Computed values

When CaO (Fm-3m) is measured, the formation enthalpy is -635 kJ/mol, or -3.29 eV/atom (298 K, Kubaschewski thermochemical tables). We ran r²SCAN on lime (CaO) and found that its ΔHf is -3.22 eV atom⁻¹. We ran GW (G0W0 from r²SCAN) on Os3P8Ru in P2/m, monoclinic (start: r²SCAN) and found that its calculated E_gap is 1.08 eV. We ran r²SCAN on Ag24Ca7CuF48 in Cm, monoclinic and found that its net magnetization is 0.09 μB/atom. We ran r²SCAN+U on the (100) surface of Mo2O4Zn in C2/c, monoclinic (against: water) and found that its ionization potential (semilocal DFT) is 4.66 eV and its electron affinity at the semilocal level is 2.80 eV.